G0W0 from r²SCAN (with r²SCAN's spin-orbit coupling added) predicts that elpasolite cesium sodium lanthanum bromide has a calculated lowest direct energy gap at the G0W0 level including spin–orbit interaction of 6.97 eV and a calculated difference between the direct and fundamental band gaps (G0W0+SOC) of 0.00 eV.

DFT-r2SCAN predicts that the (11-20) surface of GaAlAsP (R3m) has a specific surface energy of 0.9 J/m^2.

DFT-HSE06 predicts that the neutral Va_O defect in mullite-type Al5O9B has a change in total cell magnetization due to one vacancy of 0.00 μ_B.

DFT-r2SCAN gives V2Ta2C3 (No. 12) a mass per unit volume of 10.51 g cm⁻³, a formation energy with respect to competing phases of 2 meV atom⁻¹, an E_coh of 7.55 eV/atom and an electronic density of states at the Fermi level N(EF) of 0.50 per eV per atom.

a search for hops corrected in HSE06 (with a learned potential, which alone relaxed some or all structures) predicts that Lu4Ba3O9 (No. 146) (remark: here with no correction for the supercell's size) has an O vacancy migration barrier along the lowest-energy path (HSE06) of 0.59 eV.

r²SCAN+rVV10 predicts that IrY3O (No. 63) has a shear modulus of 43 GPa and an E of 112 GPa.

r²SCANh predicts that GaCuSeS (No. 24) has a calculated energy band gap of 1.7 eV. As measured, GaCuSeS (I-42d) has an optical gap of 1.92 eV (temperature not clearly stated, probably 77 K, absorption).

DFT-PBEsol predicts that β-diniobium carbide has a magnetization M of 0.0 μ_B/atom.

r²SCAN+rVV10 gives Li2TeCl6 (No. 162) a mass per unit volume of 2.84 g cm⁻³, a formation energy with respect to competing phases of 8 meV atom⁻¹ and an E_coh of 2.88 eV/atom.

DFT-r2SCAN predicts that a Ga4NiCa(010) slab (No. 63) (remark: on (010), next to Ca and Ga) has a r²SCAN barrier height ΔE‡ for dissociating adsorbed H2 of 0.74 eV, a r2SCAN E_act for surface dissociation of H2 (gas-phase initial state) of 0.608 eV and a r²SCAN transition state energy for dissociative chemisorption of H2 of 0.61 eV.

r²SCAN+rVV10 predicts that a GaZnAgTe3(011) slab (No. 21) has a specific surface energy of 0.4 J/m^2.

DFT-r2SCAN gives the (01-11) surface of Ba5V5O14 (P-3m1) (remark: may be polar) a specific surface energy of 0.9 J/m^2.

DFT-r2SCAN predicts that the (11-21) facet of CTGS (CTGS) has a specific surface energy of 1.2 J/m^2.

DFT-HSE06 predicts that CdBi2O4 (No. 141) has a calculated smallest direct gap of 4.11 eV and a calculated Eg (with SOC) of 4.00 eV.

DFT-HSE06 predicts that InBiSe3 (No. 160) has a calculated Eg (with SOC) of 0.53 eV. In the lab, InBiSe3 (alloy, R-3m) shows a band gap of 0.85 eV (film, optical).

DFT-r2SCAN predicts that Co2FeSi (Fm-3m) has a mass per unit volume of 7.63 g cm⁻³, a formation energy with respect to competing phases of -43 meV atom⁻¹, an E_coh of 5.11 eV/atom and an electronic density of states at the Fermi level N(EF) of 0.17 per eV per atom.